{"compound": "perovskite neodymium scandate", "system": "(120) surface", "method": "r2SCAN meta-GGA", "surface formation energy [J/m2]": 1.61}
{"compound": "ZnNi2O4", "space_group": "I41/a", "method": "DFT (PBEsol)", "mean atomic volume [Å3/atom]": 9.7}
{"compound": "BeCu2SiS4", "space_group": "I-42m", "method": "r2SCAN meta-GGA", "heat of formation [eV/atom]": -0.71}
{"compound": "CoCu2TeO6", "space_group": "I212121", "method": "r²SCAN+U", "mean atomic volume [Å3/atom]": 11.0}
{"compound": "CuFe5Hf6", "space_group": "Immm", "method": "r2SCAN meta-GGA", "computed band gap [eV]": 0.00}
{"compound": "InVRu2", "space_group": "Fm-3m", "method": "r2SCAN meta-GGA", "D_calc [g cm⁻³]": 10.32, "energy relative to competing phases [meV atom⁻¹]": 52, "atomization energy per atom [eV/atom]": 5.13, "density of states at the Fermi level [per eV per atom]": 0.15}
{"compound": "Bi2O5S", "space_group": "P1", "method": "r²SCAN+rVV10", "computed band gap [eV]": 2.44}
{"compound": "TiRu3Be8", "space_group": "P3m1", "method": "the RPA on formation and cohesion (on r²SCAN's orbitals)", "remark": "from hcp Ti", "RPA formation energy [eV/atom]": -0.424}
{"compound": "cubic barium zirconate", "method": "r2SCAN meta-GGA", "modulus of rigidity (G) [GPa]": 101, "elastic modulus (E) [GPa]": 250, "measured": "shear modulus = 103 GPa, Young's modulus = 243 GPa"}
{"compound": "G-phase Co16Hf6Si7", "method": "r2SCAN meta-GGA", "heat of formation [eV/atom]": -0.61}
{"compound": "Al7Ag4Ca3", "space_group": "Immm", "method": "r2SCAN meta-GGA", "incompressibility [GPa]": 68}
{"compound": "Ta2Ti4Ge5", "space_group": "Ibam", "method": "PBEsol+DMFT at 600 K with a fixed double counting, paramagnetic", "computed paramagnetic-phase band gap from dynamical mean-field theory [eV]": 0.0, "mass enhancement m*/m from DFT+DMFT": 1.17, "coefficient of the T-linear electronic heat capacity per formula unit in DMFT [mJ/(mol K²)]": 18.3, "maximum instantaneous local moment along a single axis (DMFT) [μB]": 1.64, "DMFT long-time local moment along one axis in the paramagnetic state, maximum over sites [μB]": 0.18}